Task: estimate the TPSS result for ScGa3B3 (R3m).
Answer: computed energy gap 0.00 eV

Q: What does HSE06@PBE give for Sb2Te2S (R3m)?
A: The computed energy gap is 0.61 eV.

Task: estimate the r2SCAN result for an isolated sheet of ordered WS1.5Se0.5.
Answer: computed energy gap 1.99 eV

Q: What does LDA give for Ti3AlN (Pm-3m) (+2% uniaxial strain along [110])?
A: The computed energy gap is 0.00 eV.

Task: estimate the PBE result for FeNi2 (Cmcm).
Answer: computed energy gap 0.00 eV

Task: estimate the GW (G0W0@PBE) result for wurtzite Si0.5Ge0.5 (P6_3mc).
Answer: computed energy gap 0.91 eV
Experimentally, Si0.5Ge0.5 (alloy, amorphous) has an optical gap of 1.45 eV (film, hydrogenated a-Si,Ge:H, about 50 at.% Ge, glow discharge, Tauc plot).

Q: What does r2SCAN give for ordered Ge0.25Si0.75O2 (P-4m2)?
A: The computed energy gap is 5.56 eV.

Q: What does HSE06@PBE give for ordered W0.25Mo0.75Te2 (Pmm2) (+2% uniaxial strain along [001], other dimensions held) (remark: doubtful: the step to a band edge, which was taken from another method's bands, may not hold here)?
A: The computed energy gap is 1.10 eV.

Q: What does PBE give for a sheet of TiS2 (remark: doubtful: the gap is so narrow that the bands may be crossed or inverted)?
A: The computed energy gap is 0.05 eV.

Task: estimate the GW (G0W0@PBE) result for CdZnSSe (P3m1).
Answer: computed energy gap 1.38 eV
Measurements on Cd0.5Zn0.5S0.5Se0.5 (wurtzite, P63mc) find a band gap of 2.43 eV (film, 300 K, optical transmission).

Task: estimate the PBE+SOC result for Ca6CN2Te (P4/mmm).
Answer: computed energy gap 0.31 eV

Q: What does PBEsol give for YAgTe2 (P-42_1m) (+2% uniaxial strain along [110])?
A: The computed energy gap is 0.76 eV.

Q: What does TPSS give for hcp zinc (+2% uniaxial strain along [0001], other dimensions held)?
A: The computed energy gap is 0.00 eV.
Measurements on unstrained Zn (P63/mmc) find a band gap of 0 eV (a metal, no gap).

Q: What does PBE0 give for K2BiSbTe4 (C2/m) (on the lattice of Tl2BiSbTe4)?
A: The computed energy gap is 1.86 eV.

Task: estimate the LAK result for CaMgNH (I4_1md).
Answer: computed energy gap 2.04 eV

Task: estimate the HSE06@PBE result for ordered W0.75Mo0.25Se2 (Pmm2) (+1.5% uniaxial strain along [010]).
Answer: computed energy gap 1.32 eV

Q: What does HSE06@PBE give for InAl5N6 (Cm) (-1.2% biaxial strain in the (100) plane)?
A: The computed energy gap is 3.93 eV.

Q: What does PW91 give for Al3As2Sb (P3m1) (+1.5% uniaxial strain along [0001], other dimensions held)?
A: The computed energy gap is 0.57 eV.

Q: What does LDA give for ThCu2 (P6/mmm)?
A: The computed energy gap is 0.00 eV.

Task: estimate the PBE result for Ti3Mo3Ga4 (Amm2).
Answer: computed energy gap 0.00 eV

Task: estimate the r2SCAN result for AgCuNiSn (R3m) (at 5 GPa).
Answer: computed energy gap 0.00 eV

Q: What does PBE give for Fe6CoNi5 (P4/mmm)?
A: The computed energy gap is 0.00 eV.

Task: estimate the HSE06@PBE result for cubic perovskite RbZnF3 (Pm-3m) (+2% biaxial strain in the (110) plane).
Answer: computed energy gap 6.18 eV

Q: What does HSE06@PBE give for ordered Ba0.5Ca0.5FCl (R-3m)?
A: The computed energy gap is 5.34 eV.

Task: estimate the revPBE result for a sheet of SnS.
Answer: computed energy gap 1.53 eV

Task: estimate the HSE06@PBE result for kieserite-type MgH2SeO5 (C2/c) (+3% uniaxial strain along [010], other dimensions held).
Answer: computed energy gap 5.34 eV

Q: What does r2SCAN give for ordered Ta0.5Nb0.5SSe (P-6m2) (on the lattice of TaReS2Se2)?
A: The computed energy gap is 0.00 eV.

Task: estimate the HSE06 result for stannic oxide (P4_2/mnm) (on the lattice of RuO2).
Answer: computed energy gap 4.46 eV
As measured, unstrained SnO2 (rutile, P42/mnm) has a band gap of 3.5 eV.

Q: What does B3LYP give for ZnAl2SnO6 (P-3m1) (+2% biaxial strain in the (0001) plane)?
A: The computed energy gap is 0.17 eV.

Q: What does PBE give for PbAl2SnO6 (P4/mmm) (on the lattice of PbTi2SnO6)?
A: The computed energy gap is 0.00 eV.

Task: estimate the HSEsol result for naquite (iron monosilicide) (-4.5% uniaxial strain along [111]) (remark: doubtful: the step to a band edge, which was taken from another method's bands, may not hold here).
Answer: computed energy gap 1.21 eV
Experimentally, unstrained FeSi (ε, B20, P213) has a band gap of 0.06 eV.

Q: What does PBE give for ordered Sn0.75Si0.25O2 (R-3) (on the lattice of Sn3GeO8)?
A: The computed energy gap is 0.59 eV.